Within HSE06 hybrid DFT, CaNb3O6 (calcium niobium oxide) in Immm, no. 71 (remark: the magnetic order is undecided) is found to have a max. atomic moment of 0.20 μB and a saturation magnetization of 0.00 T.
Ti3GeO8 in P2/m, no. 10 (temperature: 300, grain: 20) was studied in HSE06 hybrid DFT, where its lattice thermal cond. κ_latt ∥ c (T = 300 K, HSE06, Boltzmann eq.) equals 4.64 W/mK.
The (131) surface of Fe-Sn compound Fe5Sn in Cmmm, no. 65 was studied in r2SCAN+rVV10, where its specific surface energy equals 1.88 J m⁻².
ZnHgSeS in R3m, no. 160 was studied in r2SCAN+rVV10, where its κ_L along a at room temperature (BTE, r2SCAN) equals 2.06 W/mK, its κ_lat,b (300 K, BTE, r2SCAN) equals 2.06 W/mK, its c-axis lattice thermal conductivity at room temperature from the Boltzmann transport equation with r2SCAN equals 0.98 W/mK, its r2SCAN BTE mean free path Λ_50 at 50% thermal conductivity accumulation at room temperature equals 11.1 nm, its directionally averaged lattice thermal conductivity κ_l at room temperature for a monoisotopic composition (Peierls–Boltzmann equation, r2SCAN) equals 1.73 W/mK and its four-phonon scattering fraction for heat-carrying modes at room temperature from the Boltzmann transport equation with r2SCAN equals 35.8 %.
Within r2SCAN meta-GGA, In2TeO6 (indium tellurate) in P321, no. 150 is found to have a r2SCAN-BTE phonon thermal conductivity at room temperature, maximised over all directions of 8.53 W/mK.
Within r2SCAN meta-GGA, NdScGe (neodymium scandium germanide) in I4/mmm, no. 139 is found to have a V/N of 24.9 Å³/atom.
MnCN2 (manganese carbodiimide) in R-3m, no. 166 was studied in r2SCAN, with HSE06's ε∞, where its low-frequency dielectric constant equals 11.4.
Y4Ga2O9 (yttrium gallium oxide) in P2_1/c, no. 14 (compare: mixture) was studied in RPBE against the same mixture relaxed again, where its energy above the competing-phase mixture (RPBE) equals 1 meV atom⁻¹.
In the lab, GdNbO4 (C2/c) shows a bulk modulus of 164 GPa (powder, high-pressure X-ray diffraction). monoclinic gadolinium niobate was studied in r2SCAN, Reuss's bound at 300 K, where its B_R (300 K, r2SCAN) equals 128.5 GPa.
Within r2SCAN meta-GGA, the (121) surface of LuCoO3 perovskite in Pnma (no spin) is found to have an ionization potential of 5.68 eV.
NaGdCu6O8 (sodium gadolinium copper oxide) in Pm-3, no. 200 was studied in r2SCAN+U, where its max. atomic moment equals 6.87 μB, its saturation magnetization equals 0.00 T and its FM stabilisation energy against the most favourable competing order equals -63 meV per magnetic atom.
Within DFT (PBEsol), the (100) surface of CoTi2O5 in Cmcm is found to have a specific surface energy of 0.86 J m⁻².